compound, symmetry, system, theory, remark, result, lab value
SnPd, P63/mmc, -, rVV10, -, density of states within about 0.2 eV of the Fermi level 0.539 states/eV per atom; mean Fermi velocity 7.569 10⁵ m/s, -
Pd5LaP, P4/mmm, -, HSE06 hybrid DFT, -, density of states within about 0.2 eV of the Fermi level 0.371 states/eV per atom; shear modulus (Hill average) 27.62 GPa; Young's modulus (Hill average) 77.57 GPa; elastic constant C11 182.9 GPa; elastic constant C12 138.6 GPa; elastic constant C13 92.68 GPa, -
TaS4, P4/mcc, -, DFT-LDA, -, density of states within about 0.2 eV of the Fermi level 0.238 states/eV per atom, -
Ca2AgCd, Fm-3m, on the lattice of Ca2AgIn, r2SCAN meta-GGA, -, "density of states within about 0.2 eV of the Fermi level 0.760 states/eV per atom; mean Fermi velocity 6.342 10⁵ m/s; Drude plasma energy (mean over directions) 6.165 eV; resistivity times mean free path, ρλ (mean over directions) 10.36 10⁻¹⁶ Ω m²", -
TaCr2Mn, F-43m, -, DFT-LDA, -, density of states within about 0.2 eV of the Fermi level 0.717 states/eV per atom; mean Fermi velocity 2.352 10⁵ m/s, -
ZnTi2La, P4/mmm, in the LaSc2Zn lattice, r2SCAN+D3(BJ)-ATM, doubtful, density of states within about 0.2 eV of the Fermi level 1.323 states/eV per atom, -
TaVCN, P63mc, -, r2SCAN meta-GGA, -, density of states within about 0.2 eV of the Fermi level 0.407 states/eV per atom, -
Cu2Sb-type AlMnGe, -, -, WC, -, density of states within about 0.2 eV of the Fermi level 0.457 states/eV per atom; spin polarisation near the Fermi level -4.52 %; largest spin moment on one atom 2.061 μB, "ordered moment 1.4 μB (powder, for Mn, neutron diffraction)"
PbSi2CGe2, P3m1, "(11-20) biaxial strain, ε = +2%", DFT (PBEsol), -, "density of states within about 0.2 eV of the Fermi level 0.077 states/eV per atom; energy relative to the unstrained cell 8.629 meV/atom; mean in-plane stress, positive in tension 3.295 GPa", -
HgGeSb2, R-3m, -, optB88-vdW, -, density of states within about 0.2 eV of the Fermi level 0.550 states/eV per atom; mean Fermi velocity 9.471 10⁵ m/s, -
L12 TiIr3, Pm-3m, at 2 GPa, rSCAN, -, density of states within about 0.2 eV of the Fermi level 0.658 states/eV per atom; mean Fermi velocity 4.878 10⁵ m/s, -
Au3Nb4, P6/mmm, -, HSE06 hybrid DFT, doubtful, density of states within about 0.2 eV of the Fermi level 0.811 states/eV per atom, -
AlOsMoLi, F-43m, "(001) biaxial strain, ε = -1.2%", r2SCAN meta-GGA, -, "density of states within about 0.2 eV of the Fermi level 0.099 states/eV per atom; energy relative to the unstrained cell 3.392 meV/atom; mean in-plane stress, positive in tension -3.288 GPa", -
ZnAuNiY, R3m, "(0001) biaxial strain, ε = +1.5%", MS-PBEl, -, "density of states within about 0.2 eV of the Fermi level 0.568 states/eV per atom; mean Fermi velocity 5.494 10⁵ m/s; energy relative to the unstrained cell 4.668 meV/atom; mean in-plane stress, positive in tension 2.629 GPa", -
HgIn4SeTe2, P2/m, at 2 GPa, HSE06 hybrid DFT, "doubtful: differences from other cells or methods may come from unequal k-meshes, smearings or other settings", density of states within about 0.2 eV of the Fermi level 0.328 states/eV per atom, -
FeV2NbTi2, C2/m, "(100) biaxial strain, ε = -1.5%", HSE06 hybrid DFT, "doubtful: the average over energy may be far from the value at the Fermi level itself, and can even change the other way", density of states within about 0.2 eV of the Fermi level 0.460 states/eV per atom, -